| compound | symmetry | system | functional | remark | theoretical band gap [eV] | measured |
|---|---|---|---|---|---|---|
| Rn | Im3̄m, #229 | at p = 6 GPa | HSE06+D3 | - | 5.7 | - |
| InSb₃S₂Te₄ | Pm, #6 | -1% biaxial strain parallel to (001) | r²SCAN50 | doubtful: the step to a band edge, which was taken from another method's bands, may not hold here | 1.9 | - |
| zinc-blende Si₀.₅Sn₀.₅ | - | -0.75% biaxial strain parallel to (111) | SCAN0 | - | 1.8 | - |
| Y3PSb2 | P-3m1 | +0.75% biaxial strain in the (0001) plane | LAK | - | 0.0 | - |
| intermetallic Ag₈Pd | P3̄m1, #164 | - | vdW-DF-cx | - | 0.0 | - |
| rhodium nickel platinum germanide (Rh₄Ni₃PtGe₄) | P4̄3m, #215 | at p = 3 GPa | hybrid DFT (HSE06) | - | 0.0 | - |
| C6H4BBrO2 | C2/c | -1.5% biaxial strain in the (001) plane | DFT (LDA) | - | 3.7 | - |
| Pt₄Zr₃Sb₂As₂ | I4̄2m, #121 | - | mBEEF | - | 0.7 | - |
| C₁₀H₂I₂O₂S₂ | C2/c, #15 | - | DD-r²SCANH | - | 2.1 | - |
| beta-PbO | - | under uniaxial strain of +2% in the [010] direction | DFT (r2SCAN) | - | 2.4 | unstrained PbO (β-PbO massicot, orthorhombic, Pbcm): band gap = 2.7 eV |
| 1T-TiTe₂ | P3̄m1, #164 | under uniaxial strain of +1% in the [112̄0] direction | HISS | - | 0.0 | unstrained TiTe2 (P-3m1): band gap = 0 eV (metallic, no gap) |
| Hf2RuPdBi2 | I-42d | - | HSE03 | - | 0.5 | - |